DFT results

Calculations on the indium gallium aluminum phosphide In3GaAl3P7 in R3m (under biaxial strain of -2% in the (0001) plane) with PBEsol yield a calculated direct gap E_g,dir of 1.172 eV.

With PBEsol, we obtain for Pt2Pd8MgInGe2 in I4/mmm (biaxially strained by +3.6% in the (001) plane, cell otherwise fixed) a near-Fermi-level density of states (DOS, window half-width ≈ 0.4 eV) of 0.663 states/eV per atom, an E_strained − E_unstrained of 40.63 meV atom⁻¹ and a mean in-plane normal stress in the tension-positive convention of 10.69 GPa.

In the lab, unstrained Y2SiO5 (C2/c) shows an optical gap of 6.69 eV (8 K). Calculations on X2-Y2SiO5 in C2/c (-2% biaxial strain in the (001) plane) with r2SCAN yield a calculated direct gap E_g,dir of 5.563 eV.

Calculations on the Cu-Ag compound Cu3Ag in Pm-3m (in the unit cell of Pt3Ag) with r2SCAN yield a near-Fermi-level density of states (DOS, window half-width ≈ 0.2 eV) of 0.353 states/eV per atom and a ⟨v_F⟩ of 9.556 10⁵ m/s.

Calculations on Rb3RhH6 in Fm-3m with HSE06 yield an E_form of -0.38 eV/atom.

With GW (G0W0 from HSE06), we obtain for In2TeSe in Fmmm (under biaxial strain of -0.75% in the (010) plane) a calculated direct gap E_g,dir of 0.538 eV.

With PET-MAD-S 1.6 (machine-learned potential), we obtain for Ti3ZrNb2GeSi2 in Amm2 a V/N of 16.6 Å3/atom.

Calculations on a free-standing 2D crystal of Mo2S2SeTe with r2SCAN+rVV10 (remark: doubtful) yield an EA of 4.37 eV.

Calculations on ZrVF6 in I4/mmm with rSCAN yield a calculated E_gap of 1.73 eV.

With PET-OMAD-S (machine-learned potential), we obtain for Cd3Zn3SeTe5 in P2/m a V/N of 24.1 Å3/atom.

With PBEsol, we obtain for the Ti-Pt-Al compound TiPt3Al5 in Imm2 (+1% uniaxial strain parallel to [100]) a near-Fermi-level density of states (DOS, window half-width ≈ 0.2 eV) of 0.581 states/eV per atom, an E_strained − E_unstrained of 0.737 meV atom⁻¹ and a uniaxial normal stress (compression negative) of 1.477 GPa.

Calculations on Ga5Al3NSb7 in Pmm2 with PBEsol yield an E_form of -0.05 eV/atom.